Simulation summary

| crystal | symmetry | case | theory | remark | result | experiment |
|---|---|---|---|---|---|---|
| (001) rutile germanium oxide surface | P4_2/mnm | 4.4 Å thick | HSE06@PBE | - | electron affinity 6.3 eV | - |
| (11-20) trigonal Al2NP surface | P3m1 | 3.5 Å thick | HSE06+D3(BJ) | - | calculated band gap 3.6 eV | - |
| TaW2 | - | (10-10) film, parent-cubic {211} orientation, thickness of about 8 Å, with replacement of the outermost tungsten by niobium | DFT (PBE) | - | mean distance to the nearest neighbour 2.692 Å; height between the outermost atoms 6.401 Å; distance from a replaced site to the nearest atom of the rest of the film 2.643 Å | - |
| rhombohedral boron carbide | - | Si-on-B substitution (SiB) (next to 5 B and 1 C), 8.33% Si substitution | MS2 | - | calculated widest gap near the Fermi level 1.863 eV; calculated gap between filled and empty levels 0.000 eV | undoped B4C (icosahedral, R-3m): band gap 2.0 eV |
| 2H-WSSe | - | sheet, 1L | HSE06 hybrid DFT | doubtful | ionization potential 5.5 eV | - |
| GeSb2Se4 | R3m | - | rev-vdW-DF2 | - | calculated smallest direct gap 0.354 eV | - |
| orthorhombic SrRuO3 (SRO) | Imma | Ca-on-Sr substitution (CaSr), 1 out of 6 | r2SCAN meta-GGA | - | density of states within about 0.4 eV of the Fermi level 0.276 states/eV per atom; spin polarisation near the Fermi level -85.47 %; net spin moment of the cell 12 μB; largest spin moment on one atom 1.120 μB | - |
| (100) orthorhombic GaAlAs2 surface | Pmn2_1 | 8.0 Å thick | HSE06@PBE | - | calculated smallest direct gap 1.804 eV | - |
| (001) C54 titanium digermanide surface | Fddd | 10.9 Å thick | DFT (PBE) | - | density of states within about 0.2 eV of the Fermi level 0.770 states/eV per atom | - |
| monoclinic CsRbH4P2O8 | Pm | - | r2SCAN meta-GGA | - | mean electron mass 0.50 electron masses | - |
| trigonal In2AlNSb2 | P3m1 | - | DFT (PBEsol) | - | volume 26 Å³ per atom | - |
| (100) orthorhombic TiCu surface | Pnma | 5.2 Å thick | r2SCAN meta-GGA | - | work function 3.4 eV | - |
| (010) monoclinic Sc2TiSiO7 surface | Cm | 13.0 Å thick | WC | doubtful: it includes the strain energy of another functional's geometry | surface energy 1.3 J/m² | - |
| H12CrN4Cl2I | C2/m | neutral N-on-Cl antisite, 40-atom cell, from the pure elements | DFT-LDA | doubtful: it includes the strain energy of another functional's geometry | defect formation energy 2.6 eV | - |
| orthorhombic W2MoSi6 | C222 | neutral W vacancy (VW), 36 atoms per supercell, pure elements as reference | SevenNet-l3i5 (machine-learned potential) | - | defect formation energy 2.0 eV | - |
| hexagonal AlI3O9 | P6_3 | - | r2SCAN meta-GGA | - | mean electron mass 0.83 electron masses | - |
| NaMo3S3 | P63/m | - | SevenNet-0+D3(BJ) (machine-learned potential) | - | volume 18 Å³ per atom | - |
| rhombohedral Li2TaNbO6 | R3 | - | DFT (PBEsol) | - | highest zone-centre vibration of the computed cell 892.0 cm⁻¹; energy of mixing from LiTaO3 and LiNbO3 in the R3c structure 1.800 meV/atom | - |
| (010) monoclinic KLaC2O6 surface | Cm | 10.4 Å thick | PBE+D4 | doubtful: it includes the strain energy of another functional's geometry | surface energy 0.5 J/m² | - |
| CsKPbO3 | P21/m | - | SevenNet-0 (machine-learned potential) | doubtful: the cell and its end members may not have kept one structure | energy of mixing from Cs2PbO3 and K2PbO3 in the Cmcm structure -24.82 meV/atom | - |
| trigonal ScInN2 | P3m1 | - | DFT (PBEsol) | - | volume 15 Å³ per atom | - |
| Hf5Zr | P-6m2 | (11-20) surface, 9.5 Å film | r2SCAN meta-GGA | - | calculated band gap 0.0 eV | - |
| monoclinic InGaBAl3P6 | Cm | - | DFT (PBEsol) | - | energy of formation -0.3 eV per atom | - |
| ThCr2Si2-type KNi2Se2 | - | - | DFT (PBE) | - | lattice constant a 3.962 Å; lattice constant c 13.11 Å | a = 3.893, c = 13.316 Å (ThCr2Si2-type tetragonal, 15 K, neutron powder diffraction) |
| 1T-Sc2CCl2 | P-3m1 | sheet, 3 layers | rVV10 | - | cleavage energy 0.3 J/m² | - |
| trigonal CdHgSeTe | P3m1 | neutral Se vacancy (VSe), 36 atoms per supercell, pure elements as reference | DFT-LDA | - | defect formation energy 2.0 eV | - |
| cubic MnS2 (manganese disulfide) | Pa-3 | (001) facet, 8.2 Å thick | DFT (PBEsol) | doubtful | net moment 0.5 μB per atom | - |
| (001) orthorhombic KFeCl3 surface | Pnma | 14.2 Å thick | DFT-LDA | - | work function 4.2 eV | - |
| Ta4Fe4BiSb3 | P-43m | - | DFT (PBEsol) | - | calculated band gap 0.8 eV | - |
| KI | Fm-3m | (001) surface, 10.5 Å film | SCAN | doubtful: it includes the strain energy of another functional's geometry | surface energy 0.1 J/m² | surface energy 0.139 J/m² ((001) face, extrapolated to 0 K, cleavage or contact angle) |
| AgO4I | I-42m | (110) surface, 7.4 Å film | DFT (PBE) | - | surface energy 0.1 J/m² | - |
| orthorhombic Ta2O5 (tantalum(V) oxide) | Cmmm | (010) facet, 6.5 Å thick | HSE06@PBE | - | calculated band gap 3.8 eV | bulk Ta2O5 (Amm2): band gap 4.0 eV (powder, diffuse reflectance) |